Formula	Symmetry	System	lab value	Functional	Result
NaCu₂	P6/mmm, no. 191	-	-	PET-OMat-S (machine-learned potential)	elastic constant C44 22.52 GPa; Poisson's ratio (Hill average) 0.281; longitudinal speed of sound in a polycrystal 3.458 km/s; transverse speed of sound in a polycrystal 1.908 km/s; elastic Debye temperature 240.3 K
InGa2AlAs4	P-4m2	-	-	PET-OMAD-S (machine-learned potential)	elastic constant C44 41.75 GPa; Poisson's ratio (Hill average) 0.281; Vickers hardness (empirical estimate) 4.779 GPa; longitudinal speed of sound in a polycrystal 4.558 km/s; transverse speed of sound in a polycrystal 2.515 km/s; elastic Debye temperature 288.9 K
B2 ScRu	Pm3̄m, no. 221	-	-	PBEsol	elastic constant C44 47.88 GPa; Poisson's ratio (Hill average) 0.337; longitudinal speed of sound in a polycrystal 5.535 km/s; transverse speed of sound in a polycrystal 2.745 km/s; elastic Debye temperature 364.6 K
AlBPSb	P3m1, no. 156	-	-	MACE-MPA-0 (machine-learned potential)	elastic constant C44 30.71 GPa; Poisson's ratio (Hill average) 0.295; Vickers hardness (empirical estimate) 6.196 GPa; longitudinal speed of sound in a polycrystal 6.002 km/s; transverse speed of sound in a polycrystal 3.237 km/s; elastic Debye temperature 395.0 K
AgCuRu	P3m1, no. 156	-	-	PET-OMat-S (machine-learned potential)	elastic constant C44 44.82 GPa; Poisson's ratio (Hill average) 0.336; longitudinal speed of sound in a polycrystal 4.818 km/s; transverse speed of sound in a polycrystal 2.397 km/s; elastic Debye temperature 328.6 K
NbTa	Pm3̄m, no. 221	-	-	PBEsol	elastic constant C44 46.99 GPa; Drude plasma energy (mean over directions) 9.201 eV; resistivity times mean free path, ρλ (mean over directions) 3.969 10⁻¹⁶ Ω m²; Poisson's ratio (Hill average) 0.378; longitudinal speed of sound in a polycrystal 4.516 km/s; transverse speed of sound in a polycrystal 1.997 km/s
wurtzite GaN	P63mc	-	C44 = 105 GPa (wurtzite), Poisson's ratio = 0.23 (biaxial strain, survey of literature data, x-ray lattice strain), Vickers hardness = 12 GPa (295 K), longitudinal speed of sound = 7.8 km/s (from the single-crystal elastic constants), transverse speed of sound = 4.44 km/s (from the single-crystal elastic constants), Debye temperature = 600 K (298 K)	PET-OMAD-S (machine-learned potential)	elastic constant C44 87.39 GPa; Poisson's ratio (Hill average) 0.263; Vickers hardness (empirical estimate) 15.47 GPa; longitudinal speed of sound in a polycrystal 7.223 km/s; transverse speed of sound in a polycrystal 4.095 km/s; elastic Debye temperature 602.6 K
zinc-blende CdS	-	at a pressure of 8 GPa	CdS (hexagonal, P63mc) at ambient pressure: Poisson's ratio = 0.38 (polycrystal, 293 K); CdS (hexagonal, point group 6mm, P63mc) at ambient pressure: transverse speed of sound = 1800 m/s (single crystal, shear mode); CdS (wurtzite, P63mc) at ambient pressure: longitudinal speed of sound = 4.24 km/s, Debye temperature = 219 K (0 K)	PBEsol	elastic constant C44 17.96 GPa; Poisson's ratio (Hill average) 0.446; longitudinal speed of sound in a polycrystal 4.543 km/s; transverse speed of sound in a polycrystal 1.419 km/s; elastic Debye temperature 170.9 K
Zr₂VCN₂	I4mm, no. 107	-	-	PET-OMAD-S (machine-learned potential)	elastic constant C44 105.5 GPa; Poisson's ratio (Hill average) 0.254; longitudinal speed of sound in a polycrystal 7.896 km/s; transverse speed of sound in a polycrystal 4.535 km/s; elastic Debye temperature 672.5 K
TiAlCu2	P4mm	-	-	MACE-MPA-0 (machine-learned potential)	elastic constant C44 96.68 GPa; Poisson's ratio (Hill average) 0.322; longitudinal speed of sound in a polycrystal 5.704 km/s; transverse speed of sound in a polycrystal 2.925 km/s; elastic Debye temperature 405.2 K
Ta2ZrC3	I4/mmm	-	-	PET-OMAD-S (machine-learned potential)	elastic constant C44 115.2 GPa; Poisson's ratio (Hill average) 0.261; longitudinal speed of sound in a polycrystal 6.395 km/s; transverse speed of sound in a polycrystal 3.639 km/s; elastic Debye temperature 534.5 K
TaVN2	P-6m2	-	-	PET-OMAD-S (machine-learned potential)	elastic constant C44 197.5 GPa; Poisson's ratio (Hill average) 0.219; longitudinal speed of sound in a polycrystal 7.293 km/s; transverse speed of sound in a polycrystal 4.375 km/s; elastic Debye temperature 678.3 K